DFT results

1. CoNiSi4(101) (P4/mmm), 12.4 Å slab: LDA (remark: doubtful: it includes the strain energy of another functional's geometry) γ_surf 1.63 J/m^2
2. Sr2MgB2O6 (C2/m), (100) surface, 7.9 Å film: GGA-PBEsol average nearest-neighbor distance 1.652 Å, distance between the top and bottom atomic planes of the slab 7.678 Å, smallest interatomic separation 1.346 Å
3. layered alpha-lithium aluminum oxide, F_O center, biaxially strained by -0.75% in the (0001) plane ({111} in cubic notation), substituted fraction 1/14: GGA-PBEsol a-axis length 2.782 Å, length of lattice vector c 14.60 Å, average of the 6 shortest interatomic distances from the doping site 2.130 Å, per-atom volume change ΔV/V_0 2.691 %
4. O3-NaScO2 (R-3m), (11-20) surface, 6.3 Å film: RPBE (remark: doubtful: it includes the strain energy of another functional's geometry) γ_surf 1.28 J/m^2
5. PaSO (F-43m): r²SCAN (remark: doubtful: the cell and its end members may not have kept one structure) energy relative to the composition-weighted average of PaO2 and PaS2 in their Fm-3m forms 522.2 meV per atom
6. PtPdSi2 (P21/m), neutral Pd_i center, biaxially strained by -3% in the (010) plane (ordered-cell indices), supercell of 32 atoms: GGA-PBEsol largest host-atom relaxation distance 0.448 Å
7. AlGaN2(100) (P-4m2), 7.9 Å slab: PBE0 electron affinity 2.81 eV
8. hexagonal WC (P-6m2), (11-20) surface, 7.3 Å film: GGA-PBE DOS near E_F (about ±0.2 eV) 0.404 states/eV per atom
9. BaAg2S2(11-20) (P-3m1), 6.5 Å slab: PBE0@PBE calculated direct band gap 2.905 eV
10. B1 lithium hydride: GGA-PBE calculated width of the largest electronic gap close to E_F 2.972 eV, calculated electronic gap between occupied and empty levels 2.972 eV
11. CoAgAl2(110) (P4mm), 4.5 Å slab: MACE-MPA-0 (machine-learned potential) γ_surf 1.03 J/m^2
12. GeSb2S2Te2 (R3m), Cu_Ge center, 1 in every 4 substituted: GGA-PBEsol (remark: doubtful: it includes the strain energy of another functional's geometry) ΔE_sub 0.88 eV
13. TiMo2RuN2 (Imm2): r²SCAN DOS near E_F (about ±0.4 eV) 0.525 states/eV per atom
14. clinoenstatite-type magnesium metagermanate(001), 10.2 Å slab: HSE06@PBE calculated direct band gap 4.475 eV; vs measured: bulk MgGeO3 (Pbca): optical gap 5.68 eV (polycrystal, 295 K, diffuse reflectance)
15. BiSb3Se6 (R3m): PBE+D3 (remark: doubtful: the k-points may have missed a band edge, or a crossing of bands) calculated electronic gap between occupied and empty levels 0.158 eV
16. Mo3CrN4 (P-6m2), (11-20) surface, 7.0 Å film: GGA-PBEsol (remark: doubtful: it includes the strain energy of another functional's geometry) γ_surf 2.73 J/m^2